Relaxed structures from a DFT study of Br on P's site in GaP (F-43m)

They can include metastable forms and reference structures, such as a clean host or a free molecule. Learned potentials proposed many of the starting structures, and made any amorphous part.

A periodic cell (BrGa64P63, charge +2), relaxed in r2SCAN:
128
Lattice="-10.904 0 10.904 0 10.904 10.904 -10.904 10.904 0" pbc="T T T"
Ga -2.751 5.477 2.738
Ga -5.428 8.155 2.739
Ga -0.215 2.945 2.94
Ga -7.975 10.703 2.929
P -4.092 4.088 4.088
P -6.816 6.81 4.088
P -9.563 9.514 4.116
P -12.293 12.243 4.115
Ga -5.454 0.003 5.449
Ga -2.75 2.738 5.476
Ga -5.45 5.454 5.454
Ga -0.012 5.476 5.476
Ga -13.631 8.18 5.452
Ga -8.164 8.155 5.475
Ga -2.728 8.176 5.454
Ga -10.895 10.913 5.487
Ga -5.429 10.89 5.475
Ga -8.184 13.624 5.488
P -6.816 4.088 6.812
P -9.549 6.815 6.814
P -4.088 6.814 6.815
P -12.268 9.54 6.816
P -6.816 9.542 6.82
P -14.992 12.259 6.815
P -9.54 12.268 6.835
P -12.265 14.991 6.819
Ga -5.428 2.738 8.154
Ga -13.632 5.456 8.176
Ga -8.166 5.476 8.153
Ga -2.728 5.454 8.177
Ga -16.356 8.18 8.177
Ga -10.901 8.182 8.179
Ga -5.449 8.176 8.176
Ga -0.013 8.154 8.154
Ga -13.627 10.907 8.181
Ga -8.174 10.901 8.19
Ga -2.75 10.891 8.153
Ga -10.908 13.635 8.191
Ga -5.455 13.629 8.18
Ga -8.18 16.354 8.181
P -9.57 4.116 9.514
P -12.271 6.82 9.537
P -6.816 6.818 9.542
P -14.991 9.54 9.539
P -9.544 9.541 9.541
P -4.093 9.542 9.542
P -17.693 12.243 9.514
P -12.267 12.264 9.541
P -6.814 12.272 9.54
P -14.989 14.991 9.543
P -9.536 14.993 9.541
P -12.265 17.714 9.543
Ga -7.965 2.943 10.689
Ga -0.205 10.702 10.698
Ga -10.898 5.492 10.909
Ga -5.428 5.476 10.892
Ga -13.628 8.183 10.906
Ga -8.174 8.191 10.899
Ga -2.749 8.155 10.891
Ga -16.321 10.912 10.913
Ga -10.901 10.907 10.907
Ga -5.464 10.902 10.9
Ga -13.618 13.635 10.9
Ga -8.18 13.629 10.906
Ga -2.763 13.625 10.908
Ga -10.907 16.344 10.9
Ga -5.456 16.356 10.905
Ga -8.185 19.05 10.911
P -12.294 4.117 12.237
P -17.692 9.514 12.244
P -14.994 6.816 12.258
P -9.541 6.835 12.267
P -12.268 9.541 12.264
P -6.814 9.541 12.27
Br -20.443 12.243 12.268
P -14.974 12.268 12.268
P -9.54 12.268 12.268
P -4.107 12.269 12.265
P -17.693 15.02 12.295
P -12.267 14.993 12.271
P -6.814 14.994 12.263
P -14.992 17.719 12.276
P -9.54 17.701 12.267
P -12.294 20.419 12.29
Ga -8.185 5.492 13.623
Ga -10.908 8.191 13.634
Ga -5.454 8.182 13.627
Ga -13.618 10.901 13.634
Ga -8.18 10.907 13.628
Ga -2.761 10.913 13.621
Ga -16.32 13.624 13.624
Ga -10.902 13.629 13.628
Ga -5.464 13.635 13.633
Ga -8.174 16.344 13.633
Ga -13.627 16.355 13.628
Ga -10.896 19.05 13.622
P -12.266 6.818 14.991
P -14.988 9.542 14.992
P -9.538 9.541 14.993
P -17.692 12.293 15.02
P -12.268 12.272 14.993
P -6.815 12.264 14.993
P -20.417 15.02 15.019
P -14.991 14.998 14.996
P -9.545 14.994 14.993
P -17.716 17.723 14.996
P -12.269 17.719 14.995
P -14.994 20.444 14.994
Ga -10.908 10.901 16.343
Ga -8.174 13.635 16.343
Ga -8.18 8.182 16.354
Ga -13.628 13.63 16.353
Ga -16.355 16.36 16.357
Ga -10.902 16.356 16.352
P -12.265 9.542 17.715
P -14.993 12.276 17.718
P -9.542 12.269 17.699
P -17.715 14.998 17.721
P -12.271 14.998 17.715
P -20.436 17.719 17.72
P -14.993 17.722 17.719
P -17.717 20.444 17.717
Ga -8.187 10.913 19.046
Ga -10.899 13.625 19.044
P -12.294 12.295 20.417
P -14.996 14.998 20.44
P -17.717 17.719 20.442
P -20.422 20.419 20.417

A periodic cell (BrGa64P63), relaxed in r2SCAN:
128
Lattice="-10.904 0 10.904 0 10.904 10.904 -10.904 10.904 0" pbc="T T T"
Ga -5.442 5.446 0.006
Ga -8.153 8.155 0.01
Ga -5.454 2.729 2.731
Ga -8.166 5.445 2.738
Ga -2.729 5.455 2.731
Ga -10.895 8.154 2.752
Ga -0.158 2.881 2.902
Ga -7.501 10.217 3.404
P -4.087 4.086 4.094
P -6.818 6.82 4.087
P -9.611 9.512 4.135
P -12.285 12.248 4.119
Ga -8.174 2.729 5.45
Ga -5.462 5.456 5.443
Ga -2.736 2.731 5.469
Ga -10.899 5.446 5.463
Ga -0.006 5.46 5.467
Ga -13.621 8.174 5.458
Ga -8.189 8.176 5.456
Ga -16.353 10.903 5.455
Ga -10.915 10.882 5.478
Ga -5.454 10.905 5.452
Ga -8.161 13.623 5.476
P -6.811 4.085 6.818
P -9.546 6.799 6.836
P -4.092 6.815 6.812
P -12.274 9.534 6.834
P -6.82 9.542 6.819
P -14.985 12.255 6.824
P -9.543 12.26 6.821
P -12.264 14.99 6.823
Ga -5.436 2.731 8.169
Ga -13.628 5.449 8.181
Ga -8.174 5.455 8.175
Ga -2.728 5.456 8.176
Ga -16.351 8.173 8.188
Ga -10.903 8.168 8.187
Ga -5.459 8.182 8.175
Ga -13.616 10.891 8.193
Ga -8.173 10.895 8.185
Ga -2.734 10.898 8.171
Ga -10.899 13.626 8.184
Ga -5.445 13.623 8.184
Ga -8.167 16.345 8.191
Ga -10.907 19.068 8.17
P -9.553 4.093 9.533
P -12.264 6.806 9.546
P -6.813 6.812 9.547
P -14.976 9.534 9.536
P -9.543 9.54 9.545
P -4.088 9.536 9.546
P -17.691 12.248 9.524
P -12.263 12.266 9.546
P -6.816 12.266 9.544
P -14.986 14.99 9.544
P -9.539 14.99 9.546
P -12.263 17.714 9.546
Ga -8.004 2.88 10.748
Ga -0.144 10.739 10.761
Ga -10.898 5.462 10.911
Ga -5.439 5.459 10.899
Ga -13.622 8.168 10.906
Ga -8.177 8.182 10.902
Ga -16.331 10.883 10.894
Ga -10.903 10.901 10.906
Ga -5.456 10.901 10.902
Ga -13.625 13.626 10.909
Ga -8.176 13.629 10.908
Ga -2.74 13.621 10.911
Ga -10.898 16.353 10.911
Ga -13.639 19.068 10.902
P -17.675 9.514 12.197
P -12.276 4.093 12.256
P -14.973 6.799 12.264
P -9.538 6.817 12.271
P -12.264 9.54 12.265
P -6.813 9.537 12.271
Br -20.42 12.223 12.295
P -14.988 12.26 12.266
P -9.538 12.263 12.27
P -4.095 12.262 12.271
P -17.69 15.005 12.292
P -12.263 14.99 12.269
P -6.813 14.99 12.268
P -14.987 17.712 12.28
P -9.534 17.712 12.275
P -12.275 20.418 12.294
Ga -8.178 5.463 13.63
Ga -16.354 8.177 13.62
Ga -10.906 8.182 13.632
Ga -13.623 10.895 13.636
Ga -8.177 10.903 13.632
Ga -2.737 10.905 13.631
Ga -16.333 13.623 13.648
Ga -10.901 13.629 13.633
Ga -13.618 16.345 13.642
Ga -16.355 19.081 13.633
P -12.262 6.812 14.996
P -14.99 9.542 14.989
P -9.537 9.537 14.996
P -17.685 12.331 15.027
P -12.264 12.266 14.992
P -6.811 12.263 14.997
P -20.42 15.005 15.024
P -14.98 14.993 14.997
P -9.541 14.99 14.996
P -17.713 17.714 14.999
P -12.268 17.704 15.001
P -14.989 20.439 14.999
Ga -13.633 8.182 16.349
Ga -10.907 10.9 16.352
Ga -13.625 13.624 16.363
Ga -16.353 16.345 16.36
Ga -19.079 19.082 16.358
P -12.263 9.536 17.721
P -14.98 12.269 17.731
P -9.537 12.262 17.714
P -17.715 14.993 17.733
P -12.264 14.988 17.725
P -20.433 17.713 17.726
P -14.993 17.715 17.72
P -17.713 20.439 17.724
Ga -8.178 10.905 19.071
Ga -10.898 13.62 19.068
P -12.276 12.274 20.437
P -14.988 14.989 20.448
P -17.711 17.704 20.445
P -20.419 20.418 20.437

A periodic cell (BrGa64P63, charge -2), relaxed in r2SCAN:
128
Lattice="-10.904 0 10.904 0 10.904 10.904 -10.904 10.904 0" pbc="T T T"
Ga -0.451 0.711 0.717
Ga -5.448 2.733 2.725
Ga -8.191 5.48 2.715
Ga -10.908 8.187 2.725
Ga -10.887 13.188 2.707
Ga -8.891 11.614 3.161
P -4.085 4.109 4.078
P -6.804 6.839 4.058
P -9.604 9.554 4.119
P -12.386 12.206 4.201
Ga -5.454 5.483 5.42
Ga -8.17 8.213 5.407
Ga -8.18 2.726 5.458
Ga -2.743 2.754 5.465
Ga -10.987 10.854 5.518
P -6.795 4.103 6.792
P -9.529 6.837 6.783
P -4.084 6.827 6.805
P -6.817 9.555 6.804
P -14.961 12.252 6.781
P -9.556 12.274 6.795
P -12.259 15.011 6.807
P -12.303 9.49 6.878
Ga -5.366 2.735 8.09
Ga -8.168 5.486 8.135
Ga -2.699 5.481 8.174
Ga -10.9 8.141 8.198
Ga -5.442 8.197 8.163
Ga -13.647 10.891 8.198
Ga -8.19 10.918 8.162
Ga -10.905 13.637 8.17
P -17.566 12.236 9.387
P -9.538 4.128 9.505
P -6.805 6.827 9.528
P -14.994 9.523 9.545
P -9.543 9.539 9.535
P -4.082 9.553 9.539
P -12.271 12.269 9.536
P -6.817 12.266 9.54
P -14.972 15.007 9.519
P -9.546 15.001 9.543
P -12.241 17.739 9.525
P -12.25 6.774 9.56
Ga -7.853 2.944 10.578
Ga -13.636 2.806 10.906
Ga -16.37 5.474 10.896
Ga -5.414 5.484 10.89
Ga -13.628 8.155 10.898
Ga -8.176 8.18 10.9
Ga -2.689 8.207 10.89
Ga -19.06 8.273 10.879
Ga -16.389 10.822 10.948
Ga -10.909 10.904 10.901
Ga -5.44 10.916 10.912
Ga -13.637 13.63 10.903
Ga -8.178 13.64 10.902
Ga -10.898 16.382 10.912
Ga -10.917 5.414 10.963
Br -19.683 11.778 11.483
P -9.53 17.755 12.25
P -12.2 4.021 12.344
P -14.961 6.779 12.263
P -9.54 6.82 12.264
P -12.269 9.536 12.261
P -6.811 9.538 12.267
P -17.76 9.564 12.349
P -14.999 12.252 12.251
P -9.541 12.267 12.265
P -4.075 12.274 12.278
P -17.684 15.029 12.264
P -12.268 14.997 12.262
P -6.819 15.002 12.27
P -14.965 17.737 12.252
P -12.307 20.455 12.323
Ga -16.361 8.184 13.533
Ga -13.58 5.434 13.604
Ga -8.238 5.414 13.641
Ga -10.91 8.177 13.635
Ga -13.641 10.899 13.63
Ga -8.177 10.904 13.633
Ga -16.359 13.608 13.622
Ga -10.906 13.635 13.631
Ga -13.63 16.357 13.632
Ga -16.379 19.043 13.624
Ga -13.705 21.757 13.707
P -20.522 14.926 14.923
P -12.274 6.821 14.997
P -15.009 9.526 14.97
P -9.535 9.536 14.994
P -17.736 12.313 15.018
P -12.263 12.259 14.989
P -6.813 12.269 14.996
P -14.996 14.986 14.985
P -9.537 14.998 14.991
P -17.74 17.677 14.974
P -12.269 17.719 14.994
P -15.06 20.393 15.026
Ga -10.881 5.432 16.303
Ga -16.365 10.912 16.323
Ga -13.627 8.204 16.35
Ga -10.905 10.898 16.366
Ga -13.629 13.624 16.355
Ga -19.086 13.711 16.36
Ga -16.362 16.345 16.356
Ga -10.907 16.356 16.354
Ga -19.077 19.059 16.352
Ga -13.644 19.063 16.367
Ga -16.379 21.795 16.371
P -12.246 9.523 17.733
P -14.988 12.252 17.712
P -9.526 12.251 17.725
P -17.72 15.009 17.747
P -12.26 14.986 17.723
P -20.444 17.681 17.683
P -14.997 17.699 17.722
P -17.724 20.427 17.718
Ga -13.6 10.909 19.088
Ga -16.351 13.622 19.075
Ga -10.897 13.607 19.086
Ga -13.631 16.345 19.087
Ga -19.077 16.377 19.093
Ga -21.714 19.083 19.083
Ga -16.362 19.066 19.087
Ga -19.127 21.725 19.114
P -15.022 15.009 20.444
P -12.295 12.31 20.462
P -17.732 17.73 20.455
P -20.531 20.464 20.48

A periodic cell (BrGa64P63, charge -1, atomic moments summing to 0.4 μB), relaxed in r2SCAN:
128
Lattice="-10.904 0 10.904 0 10.904 10.904 -10.904 10.904 0" pbc="T T T"
Ga -2.66 2.716 0.059
Ga -5.451 2.733 2.727
Ga -8.182 5.472 2.721
Ga -10.908 8.193 2.724
Ga -13.651 10.923 2.77
Ga -8.94 11.664 3.14
Ga -10.723 13.446 3.054
P -4.088 4.1 4.086
P -6.813 6.851 4.055
P -9.617 9.604 4.098
P -12.355 12.25 4.213
Ga -8.171 2.736 5.446
Ga -5.458 5.493 5.419
Ga -8.182 8.238 5.393
Ga -2.768 2.754 5.494
Ga -0.017 5.498 5.49
Ga -13.632 8.174 5.465
Ga -10.987 10.864 5.544
P -6.797 4.108 6.791
P -4.093 6.832 6.809
P -9.542 6.856 6.767
P -6.832 9.56 6.802
P -14.986 12.257 6.818
P -9.555 12.29 6.816
P -12.282 15.016 6.837
P -12.307 9.5 6.901
Ga -5.406 2.739 8.132
Ga -8.168 5.505 8.114
Ga -13.614 5.434 8.198
Ga -2.732 5.477 8.197
Ga -10.898 8.142 8.213
Ga -16.347 8.172 8.193
Ga -5.458 8.2 8.165
Ga -19.068 10.903 8.167
Ga -13.658 10.899 8.225
Ga -8.19 10.924 8.173
Ga -10.912 13.646 8.189
Ga -5.416 13.626 8.21
Ga -8.168 16.388 8.222
P -9.53 4.14 9.472
P -6.818 6.831 9.527
P -9.541 9.545 9.545
P -4.096 9.555 9.533
P -17.61 12.249 9.461
P -6.816 12.272 9.549
P -14.998 15.007 9.541
P -12.269 17.738 9.547
P -12.24 6.763 9.586
P -14.997 9.525 9.574
P -12.275 12.277 9.552
P -9.546 15.008 9.555
Ga -0.494 10.371 10.354
Ga -7.935 2.916 10.631
Ga -16.33 5.447 10.907
Ga -5.457 5.47 10.9
Ga -13.62 8.148 10.915
Ga -8.175 8.185 10.905
Ga -2.737 8.191 10.91
Ga -10.91 10.907 10.908
Ga -5.453 10.906 10.905
Ga -13.643 13.639 10.913
Ga -8.178 13.641 10.909
Ga -10.906 16.379 10.915
Ga -10.884 5.386 10.966
Ga -18.995 8.231 10.967
Ga -16.397 10.831 10.969
Br -20.223 11.979 11.506
P -14.933 6.756 12.286
P -9.538 6.821 12.272
P -12.27 9.541 12.269
P -6.811 9.541 12.273
P -15.007 12.265 12.261
P -9.54 12.269 12.269
P -4.087 12.267 12.278
P -17.725 15.019 12.28
P -12.271 15.004 12.27
P -6.813 15.001 12.269
P -15.009 17.718 12.267
P -9.533 17.748 12.262
P -12.314 20.447 12.317
P -12.082 3.907 12.38
P -17.796 9.631 12.382
Ga -16.371 8.198 13.53
Ga -13.536 5.364 13.619
Ga -10.907 8.183 13.635
Ga -13.642 10.91 13.63
Ga -8.175 10.907 13.632
Ga -16.364 13.628 13.625
Ga -10.906 13.637 13.629
Ga -13.638 16.363 13.631
Ga -16.356 19.079 13.639
Ga -8.197 5.477 13.658
P -12.273 6.82 14.993
P -15.023 9.541 14.961
P -9.534 9.541 14.994
P -17.78 12.338 14.99
P -12.266 12.268 14.988
P -6.81 12.269 14.994
P -15.003 14.999 14.988
P -9.537 14.999 14.986
P -17.709 17.72 15.004
P -12.273 17.727 14.988
P -15.001 20.438 15.008
P -20.419 15.085 15.103
Ga -13.653 8.2 16.33
Ga -16.416 10.91 16.293
Ga -13.637 13.631 16.345
Ga -10.908 16.362 16.341
Ga -10.909 10.899 16.352
Ga -19.032 13.718 16.439
Ga -16.347 16.36 16.373
Ga -19.076 19.083 16.361
Ga -16.36 21.802 16.358
P -12.273 9.535 17.705
P -15.044 12.271 17.662
P -9.529 12.263 17.706
P -12.264 14.994 17.705
P -20.426 17.711 17.718
P -14.977 17.708 17.738
P -17.705 20.439 17.721
P -17.676 15.035 17.803
Ga -10.899 8.145 19.044
Ga -13.676 10.913 19.021
Ga -10.893 13.628 19.056
P -12.324 12.298 20.364
P -20.384 20.343 20.358
P -14.947 14.97 20.49
P -17.7 17.728 20.476

A periodic cell (BrGa64P63, charge +1, atomic moments summing to 0.4 μB), relaxed in r2SCAN:
128
Lattice="-10.904 0 10.904 0 10.904 10.904 -10.904 10.904 0" pbc="T T T"
Ga -5.452 2.727 2.731
Ga -8.173 5.446 2.731
Ga -2.738 5.461 2.735
Ga -5.437 8.16 2.735
Ga -0.212 2.926 2.939
Ga -7.977 10.697 2.926
P -4.087 4.086 4.092
P -6.812 6.81 4.091
P -9.559 9.513 4.112
P -12.289 12.247 4.114
Ga -8.172 2.727 5.451
Ga -5.45 5.448 5.454
Ga -0.007 5.461 5.466
Ga -13.628 8.178 5.452
Ga -8.168 8.159 5.467
Ga -2.725 8.173 5.454
Ga -10.901 10.906 5.47
Ga -5.435 10.89 5.469
Ga -13.64 13.629 5.464
Ga -8.184 13.624 5.472
P -6.812 4.085 6.817
P -9.545 6.813 6.817
P -4.088 6.812 6.816
P -12.267 9.54 6.817
P -6.813 9.535 6.817
P -14.993 12.261 6.815
P -9.541 12.262 6.824
P -12.269 14.99 6.814
Ga -5.44 2.725 8.166
Ga -13.628 5.45 8.18
Ga -8.168 5.46 8.166
Ga -16.355 8.178 8.179
Ga -10.902 8.181 8.182
Ga -5.45 8.173 8.179
Ga -0.007 8.161 8.165
Ga -13.627 10.904 8.181
Ga -8.174 10.897 8.182
Ga -2.739 10.89 8.164
Ga -10.908 13.632 8.179
Ga -5.457 13.625 8.183
Ga -13.63 16.352 8.178
Ga -8.181 16.351 8.181
P -9.557 4.108 9.517
P -12.266 6.815 9.542
P -6.813 6.811 9.541
P -14.991 9.539 9.541
P -9.538 9.54 9.544
P -4.088 9.536 9.541
P -17.694 12.247 9.517
P -12.266 12.267 9.541
P -6.817 12.261 9.545
P -14.994 14.99 9.539
P -9.543 14.988 9.542
P -12.268 17.715 9.54
Ga -7.965 2.925 10.693
Ga -0.2 10.695 10.704
Ga -10.9 5.466 10.908
Ga -5.438 5.461 10.898
Ga -13.626 8.181 10.906
Ga -8.174 8.177 10.901
Ga -2.737 8.161 10.897
Ga -16.339 10.906 10.906
Ga -10.904 10.904 10.904
Ga -5.454 10.897 10.902
Ga -13.629 13.631 10.899
Ga -8.178 13.63 10.906
Ga -2.745 13.624 10.911
Ga -10.908 16.35 10.9
Ga -5.455 16.351 10.907
Ga -8.182 19.058 10.909
P -12.291 4.109 12.249
P -17.696 9.514 12.249
P -14.991 6.813 12.263
P -9.54 6.818 12.268
P -12.263 9.54 12.269
P -6.818 9.54 12.266
Br -20.442 12.223 12.269
P -14.984 12.262 12.267
P -9.54 12.265 12.267
P -4.095 12.261 12.269
P -17.694 15.012 12.283
P -12.266 14.988 12.264
P -6.814 14.988 12.271
P -14.993 17.719 12.272
P -9.54 17.704 12.267
P -12.287 20.418 12.288
Ga -8.181 5.463 13.627
Ga -10.907 8.176 13.634
Ga -5.456 8.181 13.629
Ga -13.626 10.897 13.633
Ga -8.177 10.904 13.631
Ga -2.742 10.905 13.63
Ga -16.336 13.624 13.623
Ga -10.902 13.629 13.629
Ga -13.626 16.351 13.626
Ga -10.898 19.057 13.626
P -12.267 6.811 14.995
P -14.991 9.535 14.995
P -9.542 9.539 14.99
P -17.694 12.284 15.017
P -12.263 12.261 14.99
P -6.814 12.267 14.993
P -20.429 15.011 15.018
P -14.991 14.991 14.992
P -9.537 14.988 14.993
P -17.718 17.717 14.993
P -12.267 17.714 14.994
P -14.994 20.442 14.995
Ga -8.178 8.181 16.351
Ga -10.906 10.897 16.352
Ga -5.455 10.903 16.353
Ga -13.624 13.626 16.351
Ga -16.357 16.353 16.354
Ga -10.9 16.351 16.353
P -12.266 9.536 17.719
P -14.991 12.272 17.72
P -9.539 12.261 17.711
P -17.719 14.991 17.721
P -12.266 14.991 17.718
P -20.439 17.719 17.718
P -14.992 17.716 17.719
P -17.717 20.442 17.718
Ga -8.178 10.905 19.066
Ga -10.896 13.624 19.061
P -12.288 12.286 20.422
P -14.994 14.991 20.445
P -17.718 17.715 20.444
P -20.425 20.417 20.423

A periodic cell (BrGa27P26, charge -2), relaxed in r2SCAN:
54
Lattice="-8.178 0 8.178 0 8.178 8.178 -8.178 8.178 0" pbc="T T T"
Ga -5.854 8.149 2.326
Ga -0.306 2.991 3.037
P -4.086 4.08 4.09
P -6.846 6.767 4.076
P -9.572 9.463 4.144
Ga -5.456 5.503 5.413
Ga -5.456 10.803 5.364
Ga -8.152 8.085 5.48
Ga -10.894 10.897 5.461
P -6.806 4.086 6.717
P -9.537 6.72 6.819
P -4.055 6.843 6.773
P -12.209 9.462 6.785
P -6.819 9.499 6.817
P -9.53 12.284 6.828
Ga -5.142 2.988 7.873
Ga -2.669 10.784 8.13
Ga -8.151 5.368 8.204
Ga -2.604 5.589 8.177
Ga -10.874 8.085 8.207
Ga -5.437 8.134 8.166
Ga -8.177 10.888 8.18
Ga -15.907 8.375 8.613
P -9.638 4.088 9.548
P -12.28 6.769 9.512
P -6.813 6.772 9.544
P -9.539 9.5 9.54
P -4.087 9.5 9.547
P -6.817 12.256 9.54
P -12.099 12.371 9.492
P -9.438 15.039 9.556
Br -14.675 10.866 9.86
Ga -10.942 5.505 10.9
Ga -8.188 8.134 10.922
Ga -10.993 10.803 10.903
Ga -5.456 10.885 10.899
Ga -13.638 13.569 10.897
Ga -8.239 13.571 10.945
Ga -10.899 16.283 10.879
P -12.465 9.367 12.07
P -9.584 6.844 12.304
P -6.804 9.498 12.27
P -9.567 12.133 12.269
P -12.253 14.935 12.275
P -15.045 12.371 12.436
Ga -10.949 8.371 13.588
Ga -10.907 13.522 13.625
Ga -13.647 16.28 13.632
Ga -8.222 10.783 13.686
Ga -8.181 5.587 13.753
P -12.265 12.133 14.964
P -9.407 9.365 15.125
P -14.969 15.032 15.09
Ga -13.586 13.569 16.298

A periodic cell (BrGa27P26, charge -2), relaxed in r2SCAN:
54
Lattice="-8.178 0 8.178 0 8.178 8.178 -8.178 8.178 0" pbc="T T T"
Ga -5.418 2.777 2.735
Ga -8.203 5.505 2.714
Ga -10.884 8.203 2.813
Ga -7.937 10.707 3.023
Ga -6.182 8.942 3.096
P -4.029 4.146 4.072
P -6.874 6.903 4.084
P -9.563 9.55 4.22
Ga -8.159 2.749 5.428
Ga -5.418 5.569 5.372
Ga -2.691 2.788 5.474
Ga -10.863 5.449 5.509
Ga -13.582 8.187 5.479
Ga -8.209 8.162 5.568
P -6.777 4.171 6.728
P -4.086 6.862 6.817
P -12.155 9.549 6.781
P -6.786 9.592 6.844
P -9.511 12.313 6.838
P -9.514 6.78 6.926
Ga -0.71 7.43 7.392
Ga -5.233 2.924 7.947
Ga -10.774 2.72 8.233
Ga -13.519 5.538 8.245
Ga -2.68 5.536 8.193
Ga -5.426 8.221 8.197
Ga -8.161 10.948 8.207
Ga -8.117 5.394 8.253
Ga -10.932 8.123 8.273
Br -14.781 9.262 8.76
P -6.77 6.836 9.563
P -9.53 9.56 9.551
P -4.041 9.563 9.58
P -12.265 12.305 9.555
P -6.784 12.329 9.555
P -9.563 15.066 9.614
P -9.303 3.903 9.664
P -12.262 6.859 9.692
Ga -10.796 5.429 10.807
Ga -8.158 8.2 10.913
Ga -10.91 10.92 10.905
Ga -13.605 13.655 10.95
P -9.508 6.814 12.24
P -12.31 9.593 12.243
P -6.763 9.556 12.271
P -9.528 12.284 12.255
P -12.221 15 12.319
P -14.914 12.333 12.353
Ga -10.912 8.194 13.568
Ga -16.322 13.673 13.644
Ga -13.525 10.991 13.708
P -9.559 9.602 14.903
P -14.881 14.943 14.947
P -12.177 12.279 15.109

A periodic cell (BrGa64P63, charge -2), relaxed in r2SCAN:
128
Lattice="-10.904 0 10.904 0 10.904 10.904 -10.904 10.904 0" pbc="T T T"
Ga -5.452 2.734 2.722
Ga -8.197 5.486 2.713
Ga -13.654 10.906 2.783
Ga -10.708 13.424 3.041
Ga -8.922 11.641 3.098
P -4.09 4.104 4.085
P -6.818 6.854 4.056
P -9.619 9.604 4.094
P -12.358 12.255 4.208
Ga -8.178 2.736 5.449
Ga -5.456 5.498 5.42
Ga -8.189 8.242 5.392
Ga -2.765 2.758 5.492
Ga -13.638 8.174 5.464
Ga -10.989 10.869 5.536
P -6.799 4.113 6.788
P -4.091 6.836 6.812
P -9.545 6.856 6.767
P -6.834 9.562 6.8
P -14.991 12.262 6.816
P -9.557 12.29 6.816
P -12.282 15.019 6.833
P -12.31 9.504 6.898
Ga -5.411 2.744 8.136
Ga -8.17 5.505 8.118
Ga -13.62 5.431 8.197
Ga -2.727 5.474 8.202
Ga -10.901 8.146 8.212
Ga -16.359 8.175 8.192
Ga -5.46 8.207 8.171
Ga -19.065 10.898 8.173
Ga -13.663 10.903 8.223
Ga -8.189 10.926 8.173
Ga -10.911 13.65 8.189
P -9.529 4.146 9.469
P -6.819 6.832 9.526
P -9.541 9.547 9.546
P -4.105 9.561 9.533
P -17.613 12.256 9.46
P -15.004 15.01 9.542
P -12.272 17.732 9.547
P -12.245 6.765 9.585
P -15.005 9.53 9.574
P -12.278 12.281 9.553
P -6.817 12.275 9.551
P -9.546 15.011 9.557
Ga -0.714 10.154 10.14
Ga -7.96 2.894 10.645
Ga -16.338 5.451 10.904
Ga -5.462 5.472 10.908
Ga -13.629 8.152 10.914
Ga -8.174 8.185 10.907
Ga -2.7 8.234 10.905
Ga -10.912 10.91 10.909
Ga -5.455 10.905 10.906
Ga -13.647 13.646 10.915
Ga -8.178 13.645 10.908
Ga -10.914 16.38 10.913
Ga -13.558 2.715 10.954
Ga -10.888 5.382 10.964
Ga -19.011 8.249 10.952
Ga -16.409 10.84 10.969
Br -20.285 12.01 11.471
P -14.944 6.763 12.288
P -9.541 6.821 12.272
P -12.273 9.543 12.27
P -6.813 9.544 12.276
P -15.009 12.267 12.262
P -9.543 12.273 12.27
P -4.084 12.265 12.282
P -17.732 15.014 12.275
P -12.278 15.011 12.274
P -6.819 15.008 12.273
P -15.008 17.731 12.253
P -9.549 17.764 12.261
P -12.307 20.483 12.341
P -12.088 3.909 12.383
P -17.814 9.645 12.382
Ga -16.386 8.211 13.532
Ga -13.537 5.367 13.616
Ga -10.907 8.184 13.637
Ga -13.645 10.913 13.633
Ga -8.175 10.907 13.633
Ga -16.368 13.632 13.626
Ga -10.912 13.643 13.63
Ga -13.654 16.376 13.626
Ga -16.357 19.074 13.637
Ga -10.938 19.116 13.626
Ga -8.196 5.473 13.656
P -12.274 6.819 14.993
P -15.028 9.543 14.962
P -9.534 9.544 14.993
P -17.782 12.337 14.986
P -12.268 12.273 14.991
P -6.813 12.274 14.994
P -15.005 15.002 14.987
P -9.54 15.005 14.987
P -17.711 17.72 15.003
P -12.279 17.727 14.989
P -15.015 20.437 15.015
P -20.423 15.079 15.095
Ga -13.647 8.207 16.33
Ga -16.414 10.919 16.296
Ga -13.644 13.634 16.347
Ga -10.918 16.366 16.338
Ga -10.913 5.501 16.393
Ga -10.911 10.899 16.354
Ga -5.463 10.897 16.358
Ga -19.036 13.717 16.433
Ga -16.352 16.359 16.374
Ga -19.078 19.079 16.361
P -12.273 9.539 17.701
P -15.042 12.269 17.666
P -9.533 12.268 17.711
P -12.265 14.997 17.702
P -20.432 17.719 17.721
P -14.983 17.711 17.741
P -17.709 20.444 17.716
P -17.682 15.034 17.803
Ga -13.653 10.921 19.047
Ga -10.902 8.172 19.072
Ga -16.321 13.628 19.111
Ga -10.907 13.634 19.067
Ga -19.076 16.395 19.122
P -12.308 12.318 20.38
P -20.365 20.372 20.366
P -14.953 14.973 20.494
P -17.706 17.732 20.482

A periodic cell (BrGa27P26, charge -2), relaxed in r2SCAN with forces of up to 0.14 eV/Å left:
54
Lattice="-8.178 0 8.178 0 8.178 8.178 -8.178 8.178 0" pbc="T T T"
Ga -10.915 8.167 2.763
Ga -5.924 8.625 2.905
Ga -7.771 10.471 2.91
P -4.075 4.126 4.036
P -6.903 6.83 4.092
P -9.538 9.505 4.124
Ga -2.678 2.753 5.376
Ga -5.462 5.52 5.369
Ga -10.922 5.44 5.488
Ga -8.244 8.134 5.533
P -6.842 4.176 6.705
P -12.194 9.557 6.693
P -4.13 6.827 6.798
P -6.819 9.554 6.814
P -9.548 12.282 6.781
P -9.581 6.775 6.912
Ga -0.769 7.399 7.331
Ga -5.278 2.926 7.878
Ga -10.829 2.735 8.226
Ga -8.2 5.375 8.244
Ga -13.634 5.537 8.198
Ga -2.716 5.493 8.16
Ga -10.999 8.171 8.22
Ga -5.467 8.188 8.18
Ga -8.201 10.92 8.157
Br -14.967 9.363 8.523
P -6.821 6.807 9.537
P -9.568 9.548 9.521
P -12.296 12.263 9.515
P -6.842 12.3 9.527
P -12.424 6.952 9.643
P -4.083 9.541 9.555
P -9.59 15.027 9.567
P -9.374 3.902 9.666
Ga -10.896 5.458 10.781
Ga -8.204 8.175 10.881
Ga -10.937 10.9 10.891
Ga -5.465 10.929 10.881
Ga -13.636 13.619 10.904
Ga -8.244 13.655 10.878
P -9.565 6.795 12.208
P -6.826 9.546 12.24
P -9.576 12.273 12.243
P -12.294 9.57 12.264
P -14.938 12.237 12.259
P -12.266 14.978 12.274
Ga -8.181 5.406 13.536
Ga -10.931 8.163 13.581
Ga -5.455 8.171 13.605
Ga -8.215 10.91 13.596
Ga -13.565 10.963 13.683
P -14.955 14.901 14.85
P -9.622 9.598 14.901
P -12.241 12.284 15.098
